Calculated properties

When Bi2I4O13 [P2_12_12_1] is calculated with DFT-r2SCAN, the low-frequency dielectric constant is 24.7.
When PtYSb [F-43m] is calculated with DFT-r2SCAN, the low-frequency dielectric constant is 19.4.
We ran r²SCAN+rVV10 on ZnCl2 [P3_121] and found that its low-frequency dielectric constant is 5.6.
When Sr3As11P3 [P2_1] is calculated with r²SCAN+rVV10, the low-frequency dielectric constant is 16.7.
We ran r²SCAN+rVV10 on Au3Rb3As2 [R-3m] and found that its low-frequency dielectric constant is 12.0.
We ran DFT-r2SCAN on ReMoCsO7 [R3] and found that its low-frequency dielectric constant is 5.6.
We ran r²SCAN+rVV10 on double perovskite InNaCs2F6 and found that its low-frequency dielectric constant is 6.2.
When Al3RbTe5 [Cm] is calculated with r²SCAN+rVV10, the low-frequency dielectric constant is 9.7.
When AcLaCs2O4 [P-3m1] is calculated with DFT-r2SCAN, the low-frequency dielectric constant is 20.0.
We ran r²SCAN+rVV10 on In2TeSe4 [I4/m] and found that its low-frequency dielectric constant is 18.5.
When In2Ca3N4 [C2/c] is calculated with DFT-r2SCAN, the low-frequency dielectric constant is 29.8.
When defect chalcopyrite Al2ZnSe4 is calculated with DFT-r2SCAN, the low-frequency dielectric constant is 8.3.
When ordered LiBa0.75Sr0.25F3 [Im-3m] is calculated with DFT-PBEsol, the low-frequency dielectric constant is 20.9.
In experiments on TaLaO4 (monoclinic P21/c), the static permittivity is 21.2 (ceramic, 300 K, infrared reflectivity fit). We ran DFT-r2SCAN on orthorhombic TaLaO4 and found that its low-frequency dielectric constant is 47.7.
We ran r²SCAN+rVV10 on Al(N3)Cl2 [P-1] and found that its low-frequency dielectric constant is 6.3.
When LiSrP [P-6m2] is calculated with r²SCAN+rVV10, the low-frequency dielectric constant is 17.3.
We ran r²SCAN+rVV10 on ordered K0.5Li0.5F [Pbca] and found that its low-frequency dielectric constant is 6.6.
When SnBrF [P21] is calculated with r²SCAN+rVV10, the low-frequency dielectric constant is 20.8.
When InPtPa [F-43m] is calculated with DFT-r2SCAN, the low-frequency dielectric constant is 44.6.
When ordered K0.5Na0.5BeF3 [P1] is calculated with r²SCAN+rVV10, the low-frequency dielectric constant is 4.2.
When AuLuO2 [R-3m] is calculated with DFT-HSE06, the low-frequency dielectric constant is 10.6.
When Li6Zr4S11 [C2/m] is calculated with DFT-r2SCAN, the low-frequency dielectric constant is 29.3.
When BeLiP [P4/nmm] is calculated with DFT-HSE06, the low-frequency dielectric constant is 14.3.
Measurements on BaCO3 (witherite, Pnma) find a static permittivity of 8.53 (at 1 MHz). When BaCO3 [R3m] is calculated with DFT-r2SCAN, the low-frequency dielectric constant is 7.9.